We ran DFT-HSE06 on InLa$_{2}$Zn$_{3}$Al$_{4}$ (P-4m2) and found that its volume per atom is 20.9 Å³ per atom. We ran HISS on MgCdSn$_{2}$P$_{4}$ (I-4) and found that its volume per atom is 24.8 Å³ per atom. We ran SCAN+rVV10 on CaLu$_{2}$Au$_{3}$ (P4/mmm) and found that its volume per atom is 21.4 Å³ per atom. When BaMnSO (P2$_{1}$/m) ((010)-plane biaxial strain: +2%) is calculated with PET-OMat-S (machine-learned potential), the volume per atom is 22.2 Å³ per atom. When Sr$_{6}$AsN (C2/m) is calculated with HISS, the volume per atom is 40.3 Å³ per atom. We ran PET-OMat-S (machine-learned potential) on SrLaO$_{4}$ (Cm) ((100)-plane biaxial strain: +1.5%) and found that its volume per atom is 17.0 Å³ per atom. We ran DFT-PBEsol on Eu$_{2}$Ag$_{6}$AlGa$_{3}$ (P-6m2) and found that its volume per atom is 19.6 Å³ per atom. When Ba$_{3}$In$_{2}$O$_{6}$ (I4/mmm) ((110)-plane biaxial strain: -2%) is calculated with MACE-MPA-0 (machine-learned potential), the volume per atom is 17.6 Å³ per atom. Experiment gives unstrained Ba3In2O6 (I4/mmm) a volume of 17.29 Å³/atom (diffraction). When PbB2HfSe6 (R-3) is calculated with MACE-MPA-0+D3(BJ) (machine-learned potential), the volume per atom is 24.4 Å³ per atom. We ran DFT-PBEsol on Al$_{4}$P$_{2}$AsSb (Amm2) and found that its volume per atom is 23.1 Å³ per atom. When NaIrS$_{2}$ (R-3m) is calculated with r²SCAN+rVV10, the volume per atom is 17.5 Å³ per atom. We ran PBEsol+D3(BJ) on Li$_{3}$AuSe$_{2}$ (R-3c) and found that its volume per atom is 17.9 Å³ per atom.